Q: What does r²SCAN give for NaMnCl3 (space group R-3)?
A: The average volume per atom is 23 Å³/atom.
In the lab, it shows a volume of 23.36 Å³/atom (diffraction).

Task: estimate the PBEsol result for Mn substituting for Ti in TiCuAl5 (space group R3m) (1 in 4).
Answer: ΔE_sub 0.3 eV